[BEEF-vdW] C18H8N4O2 (C2/m, monoclinic): calculated direct gap Eg,dir = 1.609 eV
[TPSS] FeCo2PtN (P4/mmm), +1% biaxial strain in the (001) plane: net magnetic moment μ = 1.26 Bohr magnetons per atom
[GGA-PBEsol] La4Y4SnGe3S2 (Amm2): volume per atom = 28.2 Å³/atom
[GGA-PBEsol] ZrNb2Si3Ge3 (C2, monoclinic): N(E) within ~0.2 eV of EF = 0.237 states/eV per atom
[r²SCAN+D3(BJ)] InSeBr (P63mc): volume per atom = 28.4 Å³/atom
[EV93] Na4SO5 (I4, tetragonal): effective mass of electrons = 0.57 m₀
[BEEF-vdW] Pb4Sn2Te3Se3 (C2/m, monoclinic): volume per atom = 32.9 Å³/atom
[DFT-LDA] GePbC2 (P3m1, trigonal): N(E) within ~0.4 eV of EF = 0.122 states/eV per atom
[N12] AgCd2InS4 (Cm, monoclinic): volume per atom = 24.5 Å³/atom
[rev-vdW-DF2] Tl2O (R-3m), +1.5% uniaxial strain along [11-20] (remark: doubtful): effective mass of electrons = 0.16 m₀
[SevenNet-0 (machine-learned potential)] Ba3LaZn4 (P4/mmm, tetragonal): ΔEf = -0.22 eV atom⁻¹
[GGA-PBEsol] Li4Sr4Bi3Sb (I4mm, tetragonal), uniaxial strain ∥ [100]: +0.75%: reciprocal of the direction-averaged inverse hole effective mass = 0.183 m₀, strain energy = 0.291 meV/atom, longitudinal stress in uniaxial tension (+) or compression (−) = 0.439 GPa
[r2SCAN meta-GGA] Ti3Nb3Ge2Si (P-62m): ΔEf = -0.66 eV atom⁻¹
[WC] SrNiPdSi (R3m, rhombohedral): volume per atom = 19.4 Å³/atom
[MACE-MPA-0 (machine-learned potential)] D022 VPt3 (I4/mmm): volume per atom = 15.0 Å³/atom; vs measured: volume = 14.36 Å³/atom (diffraction)
[PET-OMAD-S (machine-learned potential)] Mg2Sc2Pt3 (R-3m, rhombohedral): volume per atom = 18.3 Å³/atom
[r2SCAN meta-GGA] Hf2TiSSe5 (P3m1, trigonal) (remark: doubtful: it includes the strain energy of another functional's geometry): ΔEf = -1.51 eV atom⁻¹
[DFT-LDA] C4H12Pb (Pnma) (remark: doubtful: the pseudopotential, basis or grid may have caused an error): effective mass of electrons = 0.67 m₀
[vdW-DF3-opt2] Pb4Hg2Se5Te (P-3m1): N(E) within ~0.4 eV of EF = 0.233 states/eV per atom
[MACE-MPA-0 (machine-learned potential)] UNiCu4 (F-43m, cubic): ΔEf = 0.06 eV atom⁻¹
[MACE-MPA-0 (machine-learned potential)] Ti2Co2In (P4/mbm, tetragonal): Hill-averaged shear modulus GH = 45.57 GPa, Young's modulus E in the Hill approximation = 122.3 GPa, elastic constant C11 = 186.0 GPa, elastic constant C12 = 122.1 GPa, elastic constant C13 = 87.90 GPa, elastic constant C33 = 197.2 GPa
[WC] BaCaBiBr (R-3m, rhombohedral): calculated energy gap = 1.90 eV
[GGA-PBEsol] MgMn3SeTe3 (Amm2, orthorhombic) (remark: not the ground state): volume per atom = 29.6 Å³/atom
[HSE06 hybrid DFT] InGaBi2 (I-42d): N(E) within ~0.2 eV of EF = 0.022 states/eV per atom
[MACE-MPA-0 (machine-learned potential)] ZrPtGa (P-62m, hexagonal): ΔEf = -0.98 eV atom⁻¹
[HSE06 hybrid DFT] LaCoGa6 (P4/mmm): calculated energy gap = 0.00 eV
[CHGNet 0.3.0 (machine-learned potential)] Mg2MoO5 (C2, monoclinic) (remark: without LO-TO splitting): highest phonon wavenumber at q = 0 (without LO–TO splitting) = 715 cm^-1
[r2SCAN meta-GGA] Pb2ScBiO6 (R-3, rhombohedral): ΔEf = -1.81 eV atom⁻¹
[TASK] MgTiCl6 (R-3, rhombohedral): calculated direct gap Eg,dir = 2.644 eV
[CAM-B3LYP] Cu6PbWTe8 (F-43m): calculated direct gap Eg,dir = 2.115 eV
[GGA-PBEsol] Mg2ZnO3 (P-3m1, trigonal): calculated density = 4.733 g/cm^3, mean NN distance = 2.106 Å, unit cell dimension a = 2.997 Å, c-axis length = 7.308 Å, mean distance d_avg of the 6 nearest atoms from the Mg site = 2.105 Å
[r²SCAN+D3(BJ)] As10Te3 (R-3m): volume per atom = 23.8 Å³/atom